Calculated properties

DFT (r2SCAN) gives tetragonal VPt3Zn2 (P4/mmm, no. 123) ((001) biaxial strain, ε = +0.8%) an a of 2.808 angstrom, a length of lattice vector c of 10.86 angstrom, a density ρ of 14.87 g/cm3, an average nearest-neighbor distance ⟨dNN⟩ of 2.671 angstrom, a smallest first-neighbour distance of platinum of 2.665 angstrom and a first-shell Pt bond distance (max.) of 2.808 angstrom. DFT (r2SCAN) predicts that orthorhombic Ti2NbCo8Al (Fmmm, no. 69) ((001) biaxial strain, ε = +1%) has an a of 6.970 angstrom, a unit-cell edge length b of 7.389 angstrom, a length of lattice vector c of 21.98 angstrom, a density ρ of 8.063 g/cm3, an average nearest-neighbor distance ⟨dNN⟩ of 2.478 angstrom and a smallest first-neighbour distance of niobium of 2.448 angstrom. DFT (r2SCAN) gives trigonal ordered Mg0.125Cd0.5Zn0.375S (P3m1, no. 156) (+1.6% strain applied along the [0001] axis) an a of 3.977 angstrom, a length of lattice vector c of 26.82 angstrom, a density ρ of 4.189 g/cm3, an average nearest-neighbor distance ⟨dNN⟩ of 2.425 angstrom, a smallest first-neighbour distance of magnesium of 2.440 angstrom and a first-shell Mg bond distance (max.) of 2.460 angstrom. DFT (r2SCAN) gives Sn4Ge5Si5 (R3m) (+1% biaxial strain in the (0001) plane) an a of 4.184 angstrom, a length of lattice vector c of 70.73 angstrom, a density ρ of 4.546 g/cm3, an average nearest-neighbor distance ⟨dNN⟩ of 2.504 angstrom, a smallest first-neighbour distance of germanium of 2.402 angstrom and a first-shell Ge bond distance (max.) of 2.650 angstrom. DFT (r2SCAN) gives orthorhombic Ba3O (Cmme, no. 67) an a of 6.399 angstrom, a unit-cell edge length b of 20.87 angstrom, a length of lattice vector c of 6.697 angstrom, a density ρ of 3.178 g/cm3 and an average nearest-neighbor distance ⟨dNN⟩ of 3.017 angstrom. DFT (r2SCAN) gives CaCu2Se4 (I41/a) (at 1 GPa) an a of 7.334 angstrom, a length of lattice vector c of 11.55 angstrom, a density ρ of 5.166 g/cm3, an average nearest-neighbor distance ⟨dNN⟩ of 2.425 angstrom and a mean distance d_avg of the 4 nearest atoms from the Cu site of 2.356 angstrom. hybrid DFT (HSE06) gives monoclinic Y4N2STe2 (C2/m, no. 12) (+1.6% strain applied along the [001] axis) an a of 13.93 angstrom, a unit-cell edge length b of 4.001 angstrom, a length of lattice vector c of 10.55 angstrom, a density ρ of 5.111 g/cm3, an average nearest-neighbor distance ⟨dNN⟩ of 2.432 angstrom and a smallest first-neighbour distance of yttrium of 2.134 angstrom. hybrid DFT (HSE06) predicts that rhombohedral Ba3SiS4O (R3m, no. 160) (at 0.5 GPa) has an a of 9.217 angstrom, a length of lattice vector c of 10.17 angstrom, a density ρ of 3.891 g/cm3, an average nearest-neighbor distance ⟨dNN⟩ of 2.340 angstrom, a smallest first-neighbour distance of sulfur of 2.125 angstrom and a first-shell S bond distance (max.) of 3.544 angstrom. DFT (r2SCAN) gives tetragonal V4FeS4 (I4/m, no. 87) an a of 8.885 angstrom, a length of lattice vector c of 3.177 angstrom, a density ρ of 5.136 g/cm3 and an average nearest-neighbor distance ⟨dNN⟩ of 2.315 angstrom. DFT (r2SCAN) predicts that RuRhCo2Al4 (I4/mmm) has an a of 4.122 angstrom, a length of lattice vector c of 11.57 angstrom, a density ρ of 7.259 g/cm3 and an average nearest-neighbor distance ⟨dNN⟩ of 2.504 angstrom. DFT (r2SCAN) predicts that tetragonal WAl8 (I4/mmm, no. 139) has an a of 8.693 angstrom, a length of lattice vector c of 3.721 angstrom, a density ρ of 4.721 g/cm3 and an average nearest-neighbor distance ⟨dNN⟩ of 2.726 angstrom. DFT (r2SCAN) gives triclinic MnCoPd2Ni8 (P-1, no. 2) an a of 5.156 angstrom, a unit-cell edge length b of 5.598 angstrom, a length of lattice vector c of 5.731 angstrom, a density ρ of 9.459 g/cm3, an average nearest-neighbor distance ⟨dNN⟩ of 2.467 angstrom and a smallest first-neighbour distance of palladium of 2.542 angstrom. Experimentally, Ce2PdIn8 (P4/mmm) has a = 4.695, c = 12.21 Å (powder X-ray diffraction). DFT (PBEsol) gives tetragonal Ce2PdIn8 (P4/mmm, no. 123) an a of 4.653 angstrom, a length of lattice vector c of 12.02 angstrom, a density ρ of 8.326 g/cm3, an average nearest-neighbor distance ⟨dNN⟩ of 3.021 angstrom, a smallest first-neighbour distance of cerium of 3.210 angstrom and a first-shell Ce bond distance (max.) of 3.714 angstrom. DFT (r2SCAN) gives Sn5Pb4Si3 (P3m1) (-1.5% biaxial strain in the (11-20) plane) an a of 4.471 angstrom, a length of lattice vector c of 22.20 angstrom, a density ρ of 6.426 g/cm3, an average nearest-neighbor distance ⟨dNN⟩ of 2.697 angstrom, a smallest first-neighbour distance of lead of 2.689 angstrom and a first-shell Pb bond distance (max.) of 2.966 angstrom. Measurements on SiCl4 (phase not stated) at ambient pressure find a density of 1.9 g/cm³ (176 K). HSE06+D3 gives cubic SiCl4 (I-43m, no. 217) (at 0.5 GPa) an a of 6.888 angstrom, a density ρ of 1.727 g/cm3, an average nearest-neighbor distance ⟨dNN⟩ of 2.013 angstrom, a smallest first-neighbour distance of chlorine of 2.013 angstrom, a first-shell Cl bond distance (max.) of 2.013 angstrom and a volumetric strain of -10.96 %. Experimentally, C5H9NO3S (P1) has a = 5.09, b = 5.884, c = 6.521 Å (295 K, X-ray diffraction, on the paper's own axes). HSE06+D3 predicts that triclinic C5H9NO3S (P1, no. 1) has an a of 5.028 angstrom, a unit-cell edge length b of 5.813 angstrom, a length of lattice vector c of 6.453 angstrom, a density ρ of 1.538 g/cm3 and an average nearest-neighbor distance ⟨dNN⟩ of 1.133 angstrom. DFT (r2SCAN) gives cubic LiNbIrAl (F-43m, no. 216) an a of 6.139 angstrom, a density ρ of 9.158 g/cm3 and an average nearest-neighbor distance ⟨dNN⟩ of 2.658 angstrom. DFT (PBEsol) gives hexagonal LaZnSi (P-6m2, no. 187) an a of 4.178 angstrom, a length of lattice vector c of 4.320 angstrom, a density ρ of 5.908 g/cm3 and an average nearest-neighbor distance ⟨dNN⟩ of 2.688 angstrom. DFT (r2SCAN) predicts that tetragonal ordered BaCoSi0.25Ge0.75 (I4mm, no. 107) ((001) biaxial strain, ε = +1%) has an a of 5.706 angstrom, a length of lattice vector c of 20.09 angstrom, a density ρ of 5.233 g/cm3, an average nearest-neighbor distance ⟨dNN⟩ of 2.631 angstrom, a smallest first-neighbour distance of germanium of 2.338 angstrom and a first-shell Ge bond distance (max.) of 2.340 angstrom. DFT (PBEsol) gives monoclinic NpCuTe2 (P21/c, no. 14) (remark: doubtful) an a of 6.414 angstrom. rev-vdW-DF2 predicts that trigonal ZrV2Se4Te2 (P3m1, no. 156) (non-spin-polarized) has an a of 3.531 angstrom, a length of lattice vector c of 18.90 angstrom, a density ρ of 6.217 g/cm3 and an average nearest-neighbor distance ⟨dNN⟩ of 2.605 angstrom. DFT (r2SCAN) predicts that tetragonal BaNiPdP4 (I-4m2, no. 119) has an a of 6.678 angstrom, a length of lattice vector c of 5.872 angstrom, a density ρ of 5.407 g/cm3, an average nearest-neighbor distance ⟨dNN⟩ of 2.393 angstrom, a smallest first-neighbour distance of barium of 3.261 angstrom and a first-shell Ba bond distance (max.) of 3.780 angstrom. DFT (PBEsol) gives orthorhombic FeNi5 (Pmmm, no. 47) an a of 2.457 angstrom, a unit-cell edge length b of 3.473 angstrom, a length of lattice vector c of 7.378 angstrom, a density ρ of 9.211 g/cm3, an average nearest-neighbor distance ⟨dNN⟩ of 2.453 angstrom and a smallest first-neighbour distance of iron of 2.457 angstrom. Experimentally, C2N4O4S3 (C2/c) has b = 8.436 Å (single crystal, 293 K, single-crystal X-ray diffraction, on the paper's own axes). HSE06+D3 gives monoclinic C2N4O4S3 (C2/c, no. 15) ((001) biaxial strain, ε = -1%) an a of 14.25 angstrom, a unit-cell edge length b of 8.368 angstrom, a length of lattice vector c of 8.609 angstrom, a density ρ of 1.978 g/cm3, an average nearest-neighbor distance ⟨dNN⟩ of 1.370 angstrom and a smallest first-neighbour distance of nitrogen of 1.218 angstrom. hybrid DFT (HSE06) gives monoclinic Ca2Ge3O8 (C2/m, no. 12) an a of 11.16 angstrom, a unit-cell edge length b of 5.882 angstrom, a length of lattice vector c of 4.920 angstrom, a density ρ of 4.667 g/cm3, an average nearest-neighbor distance ⟨dNN⟩ of 1.935 angstrom and an interaxial angle β in the conventional cell of 110.2 degrees. DFT (r2SCAN) gives orthorhombic Fe2Au5Si (Pbam, no. 55) (remark: not the ground state) an a of 5.699 angstrom, a unit-cell edge length b of 10.76 angstrom, a length of lattice vector c of 4.203 angstrom, a density ρ of 14.49 g/cm3 and an average nearest-neighbor distance ⟨dNN⟩ of 2.617 angstrom. DFT (r2SCAN) gives orthorhombic ordered Sc3Hf0.5Zr0.5 (Pmm2, no. 25) an a of 5.118 angstrom, a unit-cell edge length b of 6.588 angstrom, a length of lattice vector c of 5.713 angstrom, a density ρ of 4.651 g/cm3 and an average nearest-neighbor distance ⟨dNN⟩ of 3.178 angstrom. DFT (r2SCAN) predicts that monoclinic BaGe3Te4 (Pm, no. 6) ((100) biaxial strain, ε = +1.5%) has an a of 4.601 angstrom, a unit-cell edge length b of 4.382 angstrom, a length of lattice vector c of 13.14 angstrom, a density ρ of 5.462 g/cm3, an average nearest-neighbor distance ⟨dNN⟩ of 2.831 angstrom and a smallest first-neighbour distance of barium of 3.412 angstrom. r2SCAN+D3(BJ) gives NbZrV2Se8 (P2/m) (at 1 GPa) an a of 6.060 angstrom, a unit-cell edge length b of 3.556 angstrom, a length of lattice vector c of 11.88 angstrom, a density ρ of 5.954 g/cm3, an average nearest-neighbor distance ⟨dNN⟩ of 2.548 angstrom and a mean distance d_avg of the 6 nearest atoms from the Nb site of 2.598 angstrom. hybrid DFT (HSE06) gives MgHg2Zn2Te5 (Imm2) an a of 4.496 angstrom, a unit-cell edge length b of 4.502 angstrom, a length of lattice vector c of 32.00 angstrom, a density ρ of 6.123 g/cm3 and an average nearest-neighbor distance ⟨dNN⟩ of 2.746 angstrom. HSE06+D3 predicts that C6H4F8N2O6 (P-1) (-1.5% uniaxial strain along [100]) has an a of 4.942 angstrom, a unit-cell edge length b of 6.346 angstrom, a length of lattice vector c of 8.996 angstrom, a density ρ of 2.112 g/cm3, an average nearest-neighbor distance ⟨dNN⟩ of 1.260 angstrom and a smallest first-neighbour distance of oxygen of 1.199 angstrom. In the lab, unstrained HfB2 (AlB2 type, P6/mmm) shows a density of 11.2 g/cm³ (X-ray density). In the lab, unstrained HfB2 (C32, P6/mmm) shows a = 3.14, c = 3.47 Å. DFT (r2SCAN) gives hexagonal HfB2 (+1% strain applied along the [1-100] axis) an a of 3.156 angstrom, a length of lattice vector c of 3.470 angstrom, a density ρ of 11.16 g/cm3, an average nearest-neighbor distance ⟨dNN⟩ of 2.045 angstrom, a smallest first-neighbour distance of boron of 1.812 angstrom and a first-shell B bond distance (max.) of 1.829 angstrom.